scheelite-type calcium molybdenum oxide / r2SCAN meta-GGA / D_calc: 4.253 g/cm³ / average nearest-neighbor distance: 1.891 Å / unit-cell edge length a: 5.236 Å / c lattice constant: 11.39 Å / Ca–neighbour distance averaged over the 8 closest atoms: 2.458 Å [expt.: density = 4.256 g/cm³ (powellite (scheelite type), 298 K, X-ray density, X-ray diffraction), a = 5.226, c = 11.43 Å (scheelite, 298 K, X-ray diffraction)]
orthorhombic NbAlCo4 (space group Pmma), 2/2 superlattice / DFT-LDA / computed energy band gap: 0.00 eV
orthorhombic Pt2CuAl3 (space group Cmmm) / PET-OMat-S (machine-learned potential) / Debye temperature from elastic constants: 284.1 K
orthorhombic Pt5Pb (space group Cmmm) / PET-OMat-S (machine-learned potential) / formation enthalpy: 0.00 eV atom⁻¹
orthorhombic WRh (space group Pmma) / DFT (PBEsol) / formation enthalpy: -0.19 eV atom⁻¹
rhombohedral Sc2Os3Co (space group R-3m) / BEEF-vdW / density of states within about 0.4 eV of the Fermi energy: 0.910 states/eV per atom / spin polarization near E_F: -23.01 % / largest atomic spin magnetic moment: 0.806 Bohr magnetons
monoclinic ordered Ga2Se1.5S0.5Te (space group Cm) / PBEsol+D3 (remark: doubtful: it includes the strain energy of another functional's geometry) / formation enthalpy: -0.50 eV atom⁻¹
Heusler MnCo2Ge / MACE-MPA-0 (machine-learned potential) / formation enthalpy: -0.26 eV atom⁻¹ [expt.: formation enthalpy = -127 kJ/mol, or -0.328 eV per atom (give or take 0.031, at 298 K, by direct synthesis calorimetry)]
NaCuMnTeSe (space group P3m1), 1 + 1 superlattice / PBEsol+DMFT / computed energy band gap: 1.22 eV
MgZnO2 (space group P3m1), 3 + 3 superlattice / PET-OMat-S+D3(BJ) (machine-learned potential) / average volume per atom: 12.0 Å3/atom
Hf2Sc4CuAu (space group Pmmm), 2 + 2 superlattice / BEEF-vdW / formation enthalpy: -0.23 eV atom⁻¹
cubic CoNi3Se4 (space group P-43m) / rVV10 / formation enthalpy: -0.22 eV atom⁻¹
tetragonal ordered Pt2AgIn0.5Ga0.5 (space group P4/mmm), 1/1 superlattice / v2-sregTM / density of states within about 0.4 eV of the Fermi energy: 0.269 states/eV per atom
rock-salt CaO (space group Fm-3m) / r2SCAN meta-GGA / effective mass of electrons: 0.57 mₑ [expt.: CaO (phase not stated): electron mass = 0.5 m_e (700 K, Hall mobility)]
TaPd2Ni (space group I4/mmm) / EAM (force field) (remark: doubtful: it relaxed to a cell whose proportions differ from the given one's by over 8%) / average volume per atom: 14.7 Å3/atom
Sr2CaMgCd2Sb2As2 (space group Cm) / HSE06 hybrid DFT / Sr–neighbour distance averaged over the 11 closest atoms: 3.580 Å